silver gallium ditelluride in No. 14 / r2SCAN+rVV10 / B/G ratio: 2.70 / speed of longitudinal sound waves: 3.26 km/s / vt: 1.63 km/s / Debye velocity: 1.82 km/s / Debye temperature: 176 K / glass limit of κ_lat: 0.38 W/(m·K); vs measured: AgGaTe2 (I-42d): longitudinal speed of sound 2.99 km/s; AgGaTe2 (chalcopyrite, I-42d): Debye temperature 212 K
Ti3NbC2As2 in No. 156 / r²SCAN / modulus of rigidity (G): 98.9 GPa / Young's modulus E: 253 GPa / negative ratio of transverse to axial strain: 0.28 / crystal density: 6.30 g/cm³ / K: 188 GPa / universal anisotropy factor AU: 1.1
trimanganese tellurate in No. 148 / r2SCAN+U / mean local plus induced spin moment per Mn atom: 5 μ_B
Hf2TiN2 in Pnma / r²SCAN / shortest Ti–N bond length: 2.02 angstrom / shortest Hf–N bond length: 2.20 angstrom
Ca3Si4 in No. 71 / r²SCAN / modulus of rigidity (G): 41.8 GPa / Young's modulus E: 102 GPa / negative ratio of transverse to axial strain: 0.22 / crystal density: 2.47 g/cm³ / K: 60.0 GPa / universal anisotropy factor AU: 0.22
C26H22N6 in No. 2 / r2SCAN+rVV10 / electron DOS mass mde: 7.1 m₀ / CB effective density of states at 300 K: 4.7e+20 cm⁻³ / energy separation between the two lowest conduction bands: 1.09 eV / hole eff. mass: 4.0 m₀ / density of states effective mass of holes: 4.4 m₀ / effective density of states in the valence band at 300 K: 2.3e+20 cm⁻³
Ca8Ag2Sn in No. 12 / r²SCAN / mean atomic volume: 33.0 A^3/atom
V4WFe in No. 123 / r²SCAN / imaginary dielectric function ε2 (interband only) at 0.5 eV: 102 / imaginary dielectric function ε2 (interband only) at 0.75 eV: 56 / imaginary dielectric function ε2 (interband only) at 1 eV: 52 / imaginary dielectric function ε2 (interband only) at 1.25 eV: 43 / imaginary dielectric function ε2 (interband only) at 1.5 eV: 35 / imaginary dielectric function ε2 (interband only) at 2 eV: 27
Au3SnP7 in No. 11 / r²SCAN / 5d-projected electron count per Au site in the occupied bands: 9.6 / barycentre of the filled part of the Au 5d band referenced to the valence band edge Ev: -5.12 eV / 5s-projected electron count per Sn site in the occupied bands: 1.5 / barycentre of the filled part of the Sn 5s band referenced to the valence band edge Ev: -8.14 eV / 5p-projected electron count per Sn site in the occupied bands: 2.5 / barycentre of the filled part of the Sn 5p band referenced to the valence band edge Ev: -4.55 eV
pyrochlore lutetium digermanate in No. 227 / r²SCAN / average net Bader charge per Lu atom: 2.23 e / average net Bader charge per Ge atom: 2.56 e / average net Bader charge per O atom: -1.37 e
NiSb(PO4)2 in No. 11 / r2SCAN+U / modulus of rigidity (G): 41.3 GPa / Young's modulus E: 99.5 GPa / negative ratio of transverse to axial strain: 0.21 / crystal density: 4.28 g/cm³ / K: 56.2 GPa / universal anisotropy factor AU: 0.25
Sr2Ni5Ga4 in Fmmm / r²SCAN / absorption cross section per unit volume of a small sphere in water from 400 to 700 nm: 23 μm²/μm³ / absorption cross section per unit volume of a small sphere in water from 700 to 1350 nm: 5.6 μm²/μm³